DFT results

When InGa2AlO6 (R3) is calculated with DFT (PBEsol), the lattice parameter along the a axis is 5.085 Å, the lattice parameter c is 13.47 Å, the ρ is 6.230 g/cm3 and the mean NN distance is 1.934 Å.
When B1 hafnium carbide (P = 20 GPa) is calculated with DFT (PBEsol), the lattice parameter along the a axis is 4.501 Å, the ρ is 13.87 g/cm3, the mean NN distance is 2.251 Å, the min. C–1NN distance is 2.251 Å, the maximum first-shell bond length around carbon is 2.251 Å and the relative volume change is -6.613 %. In the lab, HfC (cubic, Fm-3m) at ambient pressure shows a density of 12.3 g/cm³ (293 K). In the lab, HfC (fcc, Fm-3m) at ambient pressure shows a = 4.638 Å.
When Nb2Ti2CN3 (Cmmm) is calculated with DFT (PBEsol), the lattice parameter along the a axis is 6.104 Å, the unit-cell parameter b is 8.659 Å, the lattice parameter c is 3.057 Å, the ρ is 6.897 g/cm3, the mean NN distance is 2.137 Å and the min. N–1NN distance is 2.161 Å.
When LiCr$_{3}$Al$_{8}$O$_{17}$ (Cm) is calculated with PBE+U, the lattice parameter along the a axis is 9.889 Å, the unit-cell parameter b is 5.734 Å, the lattice parameter c is 12.08 Å and the interaxial angle β in the conventional cell is 105.8 deg.
When Pt$_{4}$AlTlP$_{3}$I$_{3}$ (P3m1) (-4.5% [0001] uniaxial strain) is calculated with DFT (PBEsol), the lattice parameter along the a axis is 7.437 Å, the lattice parameter c is 5.264 Å, the ρ is 9.783 g/cm3, the mean NN distance is 2.513 Å, the min. Tl–1NN distance is 2.867 Å and the maximum first-shell bond length around thallium is 2.936 Å.
When HfW2MoN4 (P-3m1) (-1.2% biaxial strain in the (11-20) plane) is calculated with r2SCAN meta-GGA, the lattice parameter along the a axis is 2.866 Å, the lattice parameter c is 11.45 Å, the ρ is 14.08 g/cm3, the mean NN distance is 2.183 Å, the min. Mo–1NN distance is 2.181 Å and the maximum first-shell bond length around molybdenum is 2.184 Å.
We ran r2SCAN meta-GGA on TiV$_{2}$ (Fd$\bar{3}$m) and found that its lattice parameter along the a axis is 7.093 Å, its ρ is 5.574 g/cm3, its mean NN distance is 2.652 Å, its min. Ti–1NN distance is 2.941 Å and its maximum first-shell bond length around titanium is 3.071 Å.
When ScNbO$_{4}$ (scandium niobate) (Cmmm) (biaxial ε$_{∥}$ = -2.4%, (010) plane) is calculated with DFT (PBE), the lattice parameter along the a axis is 6.533 Å, the unit-cell parameter b is 6.985 Å, the lattice parameter c is 3.054 Å, the ρ is 4.811 g/cm3, the mean NN distance is 1.972 Å and the min. Nb–1NN distance is 1.927 Å.
We ran DFT (PBE) on Mn6Os7Ga16 (Fm-3m) and found that its lattice parameter along the a axis is 12.08 Å.
When a sheet of SnPt2TeS2Se3 is calculated with DFT (PBEsol), the lattice parameter along the a axis is 3.723 Å, the unit-cell parameter b is 19.17 Å, the mean NN distance is 2.478 Å and the distance between the outermost atomic planes is 3.166 Å.
We ran DFT (PBE) on KPd2O3 (R-3m) (+0.5% biaxial strain in the (0001) plane) and found that its lattice parameter along the a axis is 6.260 Å, its lattice parameter c is 18.49 Å, its ρ is 4.762 g/cm3, its mean NN distance is 2.165 Å, its min. K–1NN distance is 2.698 Å and its maximum first-shell bond length around potassium is 2.827 Å. In experiments on unstrained KPd2O3 (R-3m), a = 6.073, c = 18.777 Å (powder X-ray diffraction).
We ran DFT (PBE) on GaAlO$_{3}$ (R32) and found that its lattice parameter along the a axis is 4.941 Å, its lattice parameter c is 13.37 Å, its ρ is 5.101 g/cm3 and its mean NN distance is 1.914 Å.
When Ag2BiNbO6 (R-3) (at 2 GPa) is calculated with DFT (PBE), the lattice parameter along the a axis is 5.649 Å, the lattice parameter c is 14.16 Å, the ρ is 7.812 g/cm3, the mean NN distance is 2.079 Å and the ⟨d⟩ from the Ag site to its 3 NNs is 2.308 Å.
When TaNbN$_{2}$ (P4/mmm) is calculated with DFT (PBEsol), the lattice parameter along the a axis is 3.092 Å, the lattice parameter c is 4.378 Å, the ρ is 11.97 g/cm3 and the mean NN distance is 2.186 Å.
When ZrTa$_{2}$Nb$_{2}$N$_{5}$ (R3m) is calculated with DFT (PBE) (remark: doubtful: the k-mesh, or the interpolation on it, may be too coarse), the lattice parameter along the a axis is 3.155 Å and the lattice parameter c is 38.39 Å.
We ran PBE+U on SbFeO$_{2}$F$_{2}$ (C2/c) and found that its lattice parameter along the a axis is 12.00 Å, its unit-cell parameter b is 5.084 Å, its lattice parameter c is 5.620 Å and its interaxial angle β in the conventional cell is 103.1 deg. As measured, it has a = 11.913, b = 4.96, c = 5.5 Å (single crystal, 293 K, single-crystal X-ray diffraction, on the paper's own axes).
When InGaN$_{2}$ (P3m1) (+3% [11$\bar{2}$0] uniaxial strain) is calculated with DFT (PBE), the lattice parameter along the a axis is 3.398 Å, the lattice parameter c is 16.59 Å, the ρ is 6.260 g/cm3, the mean NN distance is 2.031 Å, the min. Ga–1NN distance is 1.950 Å and the maximum first-shell bond length around gallium is 2.079 Å.
We ran DFT (PBE) on TiTaC$_{2}$ (R3m) (biaxial ε$_{∥}$ = -2%, (0001) plane) and found that its lattice parameter along the a axis is 3.318 Å, its lattice parameter c is 16.85 Å, its ρ is 7.838 g/cm3, its mean NN distance is 2.050 Å, its min. Ti–1NN distance is 2.035 Å and its maximum first-shell bond length around titanium is 2.090 Å.
When ScGaAlN$_{3}$ (I4mm) (+1.5% [110] uniaxial strain) is calculated with DFT (PBE), the lattice parameter along the a axis is 3.098 Å, the lattice parameter c is 12.66 Å, the ρ is 5.021 g/cm3, the mean NN distance is 2.035 Å, the min. Sc–1NN distance is 2.172 Å and the maximum first-shell bond length around scandium is 2.211 Å.
When LaCo$_{2}$BP (Cmcm) is calculated with DFT (PBE), the lattice parameter along the a axis is 3.956 Å, the unit-cell parameter b is 10.65 Å and the lattice parameter c is 6.771 Å.
When W$_{2}$Mo$_{3}$ (C2/m) is calculated with r2SCAN meta-GGA, the lattice parameter along the a axis is 9.999 Å, the unit-cell parameter b is 3.160 Å, the lattice parameter c is 7.071 Å, the ρ is 13.78 g/cm3, the mean NN distance is 2.735 Å and the interaxial angle β in the conventional cell is 135.0 deg.
When PbSnS$_{2}$ (R$\bar{3}$m) is calculated with DFT (PBEsol), the lattice parameter along the a axis is 4.116 Å, the lattice parameter c is 20.18 Å, the ρ is 6.562 g/cm3 and the mean NN distance is 2.895 Å. In experiments on PbSnS2 (teallite, Pnma), the density is 6.4 g/cm³.
We ran r2SCAN meta-GGA on luberoite (Pt$_{5}$Se$_{4}$) (biaxial ε$_{∥}$ = -1.5%, (001) plane) and found that its lattice parameter along the a axis is 6.515 Å, its unit-cell parameter b is 4.588 Å, its lattice parameter c is 11.36 Å, its ρ is 12.87 g/cm3, its mean NN distance is 2.433 Å and its min. Pt–1NN distance is 2.426 Å. In experiments on Pt5Se4 (P21/c), a = 6.577, b = 4.61, c = 11.122 Å (X-ray diffraction, on the paper's own axes). In experiments on unstrained Pt5Se4 (luberoite, P21/c), the density is 13.02 g/cm³ (calculated from X-ray cell).
When L12 CuPt$_{3}$ (Pm$\bar{3}$m) is calculated with DFT (PBE), the lattice parameter along the a axis is 3.894 Å, the ρ is 18.24 g/cm3 and the mean NN distance is 2.754 Å.
When Cr$_{3}$Co$_{3}$Ir$_{2}$ (P$\bar{6}$m2) (biaxial ε$_{∥}$ = +0.8%, (0001) plane) is calculated with DFT-LDA, the lattice parameter along the a axis is 5.116 Å, the lattice parameter c is 3.993 Å, the ρ is 13.16 g/cm3, the mean NN distance is 2.464 Å, the min. Co–1NN distance is 2.451 Å and the maximum first-shell bond length around cobalt is 2.633 Å.
When Sn$_{5}$Ge (Cm) (biaxial ε$_{∥}$ = +2.4%, (010) plane) is calculated with DFT (PBEsol), the lattice parameter along the a axis is 24.04 Å, the unit-cell parameter b is 4.647 Å, the lattice parameter c is 7.733 Å, the ρ is 5.482 g/cm3, the mean NN distance is 2.750 Å and the min. Ge–1NN distance is 2.680 Å.
When HfWO4 (P21) is calculated with r2SCAN meta-GGA, the lattice parameter along the a axis is 5.032 Å, the unit-cell parameter b is 4.991 Å, the lattice parameter c is 5.318 Å, the ρ is 10.84 g/cm3, the mean NN distance is 2.057 Å and the interaxial angle β in the conventional cell is 102.2 deg.
We ran DFT-LDA on Hf$_{3}$Nb$_{3}$CrN$_{7}$ (Cm) (biaxial ε$_{∥}$ = -0.75%, (010) plane) and found that its lattice parameter along the a axis is 10.16 Å, its unit-cell parameter b is 3.133 Å, its lattice parameter c is 9.187 Å, its ρ is 10.99 g/cm3, its mean NN distance is 2.104 Å and its min. Cr–1NN distance is 1.973 Å.
When Hf$_{2}$SnO$_{6}$ (P$\bar{3}$m1) (P = 7.5 GPa) is calculated with DFT (PBEsol), the lattice parameter along the a axis is 3.499 Å, the lattice parameter c is 8.828 Å, the ρ is 10.14 g/cm3, the mean NN distance is 2.153 Å, the min. Sn–1NN distance is 2.159 Å and the maximum first-shell bond length around tin is 2.225 Å.
When TaPF (P3m1) (-1% uniaxial strain along [1-100]) is calculated with PBE+D3(BJ), the lattice parameter along the a axis is 3.215 Å, the lattice parameter c is 5.473 Å, the ρ is 7.782 g/cm3, the mean NN distance is 2.322 Å, the min. P–1NN distance is 2.432 Å and the maximum first-shell bond length around phosphorus is 2.432 Å.
We ran DFT (PBEsol) on Li$_{2}$Zn$_{3}$Te$_{4}$ (P$\bar{4}$3m) (biaxial ε$_{∥}$ = +1.6%, (111) plane) and found that its lattice parameter along the a axis is 6.205 Å, its ρ is 5.011 g/cm3, its mean NN distance is 2.674 Å, its min. Te–1NN distance is 2.670 Å, its maximum first-shell bond length around tellurium is 2.699 Å and its (111) out-of-plane strain is -1.122 %.
We ran DFT (PBEsol) on Ni$_{3}$TeO$_{6}$ (nickel orthotellurate) (R3) and found that its lattice parameter along the a axis is 5.064 Å, its lattice parameter c is 13.73 Å, its ρ is 6.529 g/cm3 and its mean NN distance is 1.982 Å. Experimentally, Ni3TeO6 (R3) has a = 5.11, c = 13.74 Å (trigonal (rhombohedral lattice), corundum-related, 300 K, hexagonal setting, X-ray diffraction).